Computed values

| compound | symmetry | theory | V/N [Å3/atom] | observed |
|---|---|---|---|---|
| Ir$_{4}$RhSr$_{2}$B$_{4}$ | Fmmm | r²SCAN | 14.5 | - |
| Cu3Au-type SnNi$_{3}$ | - | r²SCAN | 12.5 | volume = 13.03 Å³/atom (diffraction) |